{"formula": "intermetallic TiWAl6", "sg": "Cmmm", "xc": "PET-MAD-S 1.6 (machine-learned potential)", "shear modulus (Hill average) [GPa]": 102.2, "Young's modulus (Hill average) [GPa]": 244.5, "Poisson's ratio (Hill average)": 0.196, "longitudinal speed of sound in a polycrystal [km/s]": 7.072, "transverse speed of sound in a polycrystal [km/s]": 4.350, "elastic Debye temperature [K]": 577.9}
{"formula": "In2PSb", "sg": "P-4m2", "xc": "DFT-PBE", "formation energy [eV per atom]": -0.13}
{"formula": "LaMn3B4O12", "sg": "R32", "xc": "DFT-r2SCAN", "largest spin moment on one atom [μB]": 3.910}
{"formula": "rock-salt SrS", "sg": "Fm-3m", "case": "+3% uniaxial strain along [001]", "xc": "LAK", "volume [Å³ per atom]": 28.6, "expt.": "unstrained SrS (Fm-3m): volume 27.27 Å³/atom (diffraction)"}
{"formula": "Mg2Pb2Se3Te", "sg": "P3m1", "xc": "PET-MAD-S 1.6 (machine-learned potential)", "lowest optical phonon at the zone centre (negative if imaginary) [cm⁻¹]": -25.52}
{"formula": "ruthenium diphosphide", "sg": "Pnnm", "case": "using the RuAs2 cell parameters", "xc": "DFT-PBE", "mean distance to the nearest neighbour [Å]": 2.448, "mean distance from the P site to its 4 nearest neighbours [Å]": 2.481}
{"formula": "GeSi2O6", "sg": "C222", "case": "+2% equibiaxial strain in (100), other strain components zero", "xc": "DFT-PBEsol", "mean distance to the nearest neighbour [Å]": 1.644, "shortest distance from O to its first shell of neighbours [Å]": 1.628, "longest distance from O to its first shell of neighbours [Å]": 1.746}
{"formula": "strontium aluminum tantalate", "sg": "P4/mmm", "xc": "DFT-PBEsol", "mean electron effective mass [electron masses]": 0.40}